Simulation summary

[r2SCAN meta-GGA] GdZn₂Si₂ (gadolinium zinc silicide) (I4/mmm): net magnetization = 1.41 μB/atom
[DFT (PBEsol)] Cr2TiTe4 (C2/m): net magnetization = 0.94 μB/atom
[SOGGA] Heusler TiCo2Sn (Fm-3m): net magnetization = 0.50 μB/atom; vs expt.: saturation moment per atom = 0.4925 μB (L2_1 Heusler, 5 K, SQUID magnetometry)
[HSE06 hybrid DFT] MnZnMo2O8 (P-1), 2 + 2 superlattice: net magnetization = 0.42 μB/atom
[WC] TiCu2Al (P4/mmm): net magnetization = 0.18 μB/atom
[WC] MnCo3Ga2 (Cmmm): net magnetization = 0.73 μB/atom
[AM05] Hf₈VMo intermetallic (P2/m), 1 + 1 superlattice: net magnetization = 0.18 μB/atom
[DFT (PBEsol)] MnFe2Ge (P4/mmm): net magnetization = 1.53 μB/atom; vs expt.: MnFe2Ge (hexagonal DO19, P63/mmc): saturation moment per atom = 1.212 μB (5 K, vibrating sample magnetometry)
[HSE06 hybrid DFT] Cu₃FeSe₂S₂ (Cmm2), 1 + 1 superlattice: net magnetization = 0.38 μB/atom
[r2SCAN meta-GGA] InCrFBr₂ (P4/mmm): net magnetization = 0.80 μB/atom
[HSE06 hybrid DFT] Sc₆Ru₄FeCo intermetallic (Pmmm), 1 + 1 superlattice: net magnetization = 0.21 μB/atom
[DFT (PBEsol)] Ti₄CrWAl₂Ga₂ (Pm), 4 + 4 superlattice (remark: doubtful: differences from other cells or methods may come from unequal k-meshes, smearings or other settings): net magnetization = 0.24 μB/atom
[GAM] Fe2Pd3Au (Cmmm): net magnetization = 1.23 μB/atom
[HSE06 hybrid DFT] InCrFBrCl (Pmmm), 1 + 1 superlattice: net magnetization = 0.80 μB/atom
[r2SCAN meta-GGA] Co₂CuSn intermetallic (Amm2): net magnetization = 0.72 μB/atom
[DFT (PBEsol)] Cu₃FeSe₄ (copper iron selenide) (P4̄3m): net magnetization = 0.38 μB/atom
[BLYP] NbTaCo₃Ir intermetallic (R3m): net magnetization = 0.32 μB/atom
[HSE06 hybrid DFT] CoIrAl₂ intermetallic (P4/mmm), 3 + 3 superlattice: net magnetization = 0.13 μB/atom
[r2SCAN meta-GGA] Mn₂Cu₅Ni₅ intermetallic (Pmm2), 1 + 1 superlattice (remark: not the ground state): net magnetization = 0.84 μB/atom
[PBEsol+U+SOC] NdSF (P4/nmm): net magnetization = 0.98 μB/atom
[HSE12] half-Heusler TmPdSb (remark: doubtful: the run may have ended in a false, metastable or unconverged electronic or spin state): net magnetization = 0.63 μB/atom
[r2SCAN meta-GGA] Cu₂AlFeS₄ (copper aluminum iron sulfide) (I4̄): net magnetization = 0.62 μB/atom
[DFT (PBEsol)] FePdNi₄ intermetallic (P3̄m1), 1 + 1 superlattice: net magnetization = 0.90 μB/atom
[HSE06 hybrid DFT] MnPtSe₄ (manganese platinum selenide) (C2/m): net magnetization = 0.52 μB/atom